DFT results

| compound | space group | functional | volume per atom [Å3/atom] | measured |
|---|---|---|---|---|
| orthorhombic magnesium diboride (MgB<sub>2</sub>) | Cmmm | r²SCAN | 9.5 | MgB2 (P6/mmm): volume 9.68 Å³/atom (diffraction) |